First-principles data

- CoFeTe2, 2D sheet, ε_biax = +0.75% in plane: GGA-PBEsol (remark: doubtful) work function 3.99 eV
- ordered Sc0.5Al0.5N (space group P4/mmm, no. 123): PET-OMat-S (machine-learned potential) bulk modulus K 209 GPa
- CoAgSnSb (space group Pmn21): GGA-PBE V/N 19.8 A^3/atom
- wurtzite zinc oxide (space group P63mc, no. 186): HSE06@PBE calculated electronic band gap 2.57 eV; vs expt.: band gap 3.37 eV (wurtzite)
- SnGeF8 (space group C2/m), +2% uniaxial strain along [010]: PBE0@PBE calculated lowest direct bandgap 6.675 eV
- AlAuSe2 (space group Pmn21, no. 31), +2.4% axial strain in the [100] direction: r²SCAN+D3(BJ) (remark: doubtful: the k-points may have missed a band edge, or a crossing of bands) calculated electronic band gap 0.72 eV
- YSc5N6 (space group Pmmm): MACE-MPA-0 (machine-learned potential) bulk modulus K 181 GPa
- InYBa2Se5 (space group Cmc21, no. 36), +1.5% equibiaxial strain in (001): optB88-vdW calculated electronic band gap 1.10 eV; vs expt.: unstrained InYBa2Se5 (Cmc21): band gap 2.31 eV (powder, diffuse reflectance)
- Co2IrNb (space group P4/mmm, no. 123): MS2 density of states N(E) averaged over approximately E_F ± 0.2 eV 0.518 states/eV per atom, Fermi-surface average of v_F 3.836 10⁵ m/s
- titanium dioxide (TiO2) (space group Fd-3m, no. 227), -1.6% axial strain in the [001] direction: GFN1-xTB (tight binding) calculated electronic band gap 3.16 eV; vs expt.: unstrained TiO2 (phase not stated): band gap 3.03 eV (0 K, direct)
- HfVCN (space group P4/mmm, no. 123), +2% equibiaxial strain in (001): GGA-PBE strain along the (001) plane normal -0.634 %
- MoCrC2 (space group P4/mmm, no. 123): r²SCAN single-crystal elastic constant C12 214.3 GPa, single-crystal elastic constant C13 111.4 GPa, single-crystal elastic constant C33 719.1 GPa, single-crystal elastic constant C44 130.5 GPa, max. atomic spin moment m_s 2.089 μB
- ZrHfSr2O6 (space group I4/m, no. 87): MACE-MPA-0 (machine-learned potential) enthalpy of formation -3.47 eV atom⁻¹
- Al3NPAs (space group P3m1, no. 156): DFT-LDA V/N 17.3 A^3/atom
- Zn3HgSTe3 (space group P3m1), on the lattice of Cd3HgSTe3: GGA-PBEsol calculated electronic band gap 0.00 eV
- GeCSe4 (space group C2/m), on the lattice of SnCSe4: WC density of states N(E) averaged over approximately E_F ± 0.4 eV 0.391 states/eV per atom
- PbGe2Si3N8 (space group Pm, no. 6): MACE-MPA-0 (machine-learned potential) polycrystalline shear modulus in the Voigt-Reuss-Hill approximation 54.42 GPa, E_Hill 143.4 GPa
- Ni2Pd3Co (space group C2/m, no. 12), -4.5% axial strain in the [001] direction: EAM (force field) E(ε) − E(0) 12.85 meV per atom, uniaxial stress (tension positive) -6.476 GPa
- Ni2TiBaSb2 (space group R3m, no. 160), under uniaxial strain of +2% in the [0001] direction, other dimensions fixed: GGA-PBE density of states N(E) averaged over approximately E_F ± 0.2 eV 0.477 states/eV per atom
- ZnHg2S2Se (space group Imm2, no. 44): PET-OMat-S (machine-learned potential) bulk modulus K 51 GPa
- 4H-silicon carbide: r²SCAN+D3(BJ) calculated electronic band gap 2.62 eV; vs expt.: band gap 3.27 eV (4H)
- ZnCdSeTe (space group R3m, no. 160), +1.5% axial strain in the [1-100] direction: r²SCAN calculated lowest direct bandgap 1.141 eV
- Pb4Sn3Se7 (space group R-3m): DFT-LDA unit-cell edge length a 4.228 angstrom, lattice parameter c 72.55 angstrom, density 7.706 g/cc, average distance from each atom to its closest neighbor 2.976 angstrom, shortest bond length from Se to its first coordination sphere 2.952 angstrom, largest Se–ligand distance in the first coordination shell 3.020 angstrom
- Cd3S2Te (space group P3m1, no. 156), -1% equibiaxial strain in (0001): CHGNet 0.3.0 (machine-learned potential) E(ε) − E(0) 0.966 meV per atom, mean in-plane stress σ_∥ (positive = tensile) -0.490 GPa